nickeline (NiAs) (P63/mmc) by GGA-PBEsol -> B0 155 GPa
face-centered cubic Li by GGA-PBE -> B0 14 GPa; vs measured: Li (Im-3m): bulk modulus 12.4 GPa (from measured elastic constants)
cubic Sc4SeN3 (Pm-3m, no. 221) by GGA-PBEsol -> B0 162 GPa
tetragonal HfGeO4 (I4_1md, no. 109) by PET-OMAD-S (machine-learned potential) -> B0 211 GPa; vs measured: HfGeO4 (I41/a): bulk modulus 242 GPa
TaVN2 (P-6m2) by GGA-PBEsol -> B0 351 GPa
trigonal Ta3VC2 (P3m1, no. 156) by PET-OMat-S (machine-learned potential) -> B0 230 GPa
tetragonal TaRuGe (P4/nmm, no. 129) by GGA-PBEsol -> B0 202 GPa
D019 Ti3Ga (P63/mmc) by GGA-PBEsol -> B0 127 GPa
LiBSnO4 (I-4) by PET-OMat-S (machine-learned potential) -> B0 77 GPa
tetragonal TiSiC2 (P-4m2, no. 115), -2.4% (110) biaxial strain by GGA-PBEsol -> B0 201 GPa
rock-salt BaSe (Fm-3m, no. 225) by LDA -> B0 45 GPa; vs measured: bulk modulus 43.4 GPa
tetragonal ZrHfC2 (P4/mmm, no. 123) by PET-OMAD-S (machine-learned potential) -> B0 224 GPa